DFT results

At the r2SCAN+D4 level, a LiYI4(100) slab [P2/m, #10] shows a surface energy of 0.18 J/m².
According to derived from HSE06, and from the study of doping limits (r2SCAN, against HSE06's band edges), AgCuHgSnTe4 [I-4, #82] has a span between the two doping limits of 0.43 eV.
According to DFT (r2SCAN), RhGa5 [I4/mcm, #140] has a net magnetic moment of 0.00 μB per atom.
At the r2SCAN+rVV10 level, diamond cubic Si [Fd-3m, #227] shows a density of 2.32 g/cm³, an energy above competing phases of 0 meV/atom and a cohesive energy of 4.82 eV/atom. Experimentally, Si (Fd-3m) has a density of 2.3 g/cm³ (bulk) and a cohesive energy of 4.68 eV per atom (sublimation energy).
At the DFT (r2SCAN) level, CdPdAs4O12 [P-31m, #162] shows a shear modulus of 76 GPa and a Young's modulus of 197 GPa.
According to r2SCAN+rVV10, a CsBiSiS4(010) slab [P2_1/c, #14] (remark: perhaps lowered by a distortion) has a surface energy of 0.28 J/m².
At the r2SCAN+rVV10 level, NiC6ON2H4Cl2 [P2/c, #13] shows a net magnetic moment of 0.00 μB per atom.
According to DFT (r2SCAN), a BeGa2S4(100) slab [I-4, #82] has a surface energy of 0.62 J/m².
At the DFT (r2SCAN) level, a Ti3PdO(001) slab [I4/mcm, #140] shows a surface energy of 1.84 J/m².
At the DFT (r2SCAN) level, La5In2Bi2 [Cmce, #64] shows a largest atomic moment of 0.14 μB, a magnetisation of 0.04 T, a size of the spin polarisation at Fermi level of 81 % and a lead of parallel spins over the best other order of 6 meV per magnetic atom.
According to hybrid DFT (HSE06), CaTi2SnO6 [Amm2, #38] has a net magnetic moment of 0.00 μB per atom.
At the r2SCAN+rVV10 level, BaSn3S4 [Pm, #6] shows a flatness of the equilibrium shape of 1.04.
At the DFT (r2SCAN) level, a HfMoN2(103) slab [Pnma, #62] shows a surface energy of 2.02 J/m².
According to DFT (r2SCAN), a Ti2GeC MAX phase(10-10) slab has a work function of 4.05 eV.
According to DFT (r2SCAN), Tl2SnO3 [Pnma, #62] has a shear modulus of 24 GPa and a Young's modulus of 61 GPa.
At the the study of adsorption in HSE06+D4 (starting from r2SCAN's structures) level, the (001) surface of RbC8 [Fddd] shows an adsorption energy of O by HSE06+D4 of 1.77 eV.
According to DFT (r2SCAN), Zn2GeO4 [R-3, #148] (remark: with most of the surface rearranged) has an elongation of the equilibrium shape of 1.175, a flatness of the equilibrium shape of 1, a share of the equilibrium shape on its main form of face of 38 %, a mean surface energy of the equilibrium shape of 1.08 J/m², a formation energy of a 5 nm particle of -1.631 eV per atom and a sphericity of the equilibrium shape of 0.94.
According to r2SCAN+rVV10, ZrSi2-type HfSi2 has a formation energy of -0.59 eV per atom.
According to the study of adsorption in BEEF-vdW (on RPBE's structures), a Zr2AlN MAX phase(10-10) slab has a spread of the adsorption energy of O over BEEF-vdW's ensemble of 0.37 eV.
According to r2SCAN+rVV10, Tl3(CO3)F [P6_3/m, #176] has a density of 8.14 g/cm³, an energy above competing phases of 2 meV/atom and a cohesive energy of 4.40 eV/atom.
According to DFT-PBEsol, a dilute Ti solute in Nb2Mo2C3 [C2/m] has a heat of solution of Ti on Nb's site of -1.84 eV, a heat of solution of Ti on Nb's site at saturation of -0.05 eV and a change of volume by one atom of Ti on Nb's site of -2.1 Å³.
At the r2SCAN+rVV10 level, In31IrTe16Se32 [Cm, #8] shows a formation energy of -0.54 eV per atom.
At the DFT (r2SCAN) level, a ThNb2O7(111) slab [Cmcm, #63] shows a surface energy of 0.84 J/m².
According to DD-r2SCANH with spin-orbit coupling, Hg3SeS2 [C2, #5] has an excess of the least direct gap over the band gap by DD-r2SCANH of 0.02 eV.
At the r2SCAN+rVV10 level, a neutral vacancy on the Se sublattice in Pb2GeTeSe2 [P3m1, #156] (Se-rich) shows a formation energy of 2.57 eV.
According to DFT (r2SCAN), the (101) surface of MnFeB [C2/m] has a surface energy of 2.37 J/m².
According to DFT (r2SCAN), Be2Sn2SbP3 [C2, #5] has a formation energy of -0.19 eV per atom.
According to r2SCAN+rVV10, against HSE06's band edges, V on Sc's site in Sc2GeSe4 [Fd-3m] has a defect's acceptor level, above the valence-band top of 0.25 eV, a defect's deepest level, from the nearer band edge of 0.25 eV, a peak of the defect's emission of 0.90 eV and a defect's classical barrier to capture of 2.05 eV.
At the DFT (r2SCAN) level, Sc6Ni16Si7 G-phase shows a shear modulus of 92 GPa and a Young's modulus of 235 GPa.
According to DFT (r2SCAN), SrZn4O5 [P6_3mc, #186] has a volume of 13.3 Å³ per atom.
According to hybrid DFT (HSE06), PbSnO3 [I4/m, #87] has a computed band gap of 2.71 eV. Experiment gives PbSnO3 (Fd-3m) a band gap of 2.8 eV (powder, UV-vis diffuse reflectance).
According to DFT (r2SCAN), Zn3V2O8 [Cmce] has a depth of the self-trapped hole's level of 0.55 eV and a hole self-trapping energy of 0.047 eV.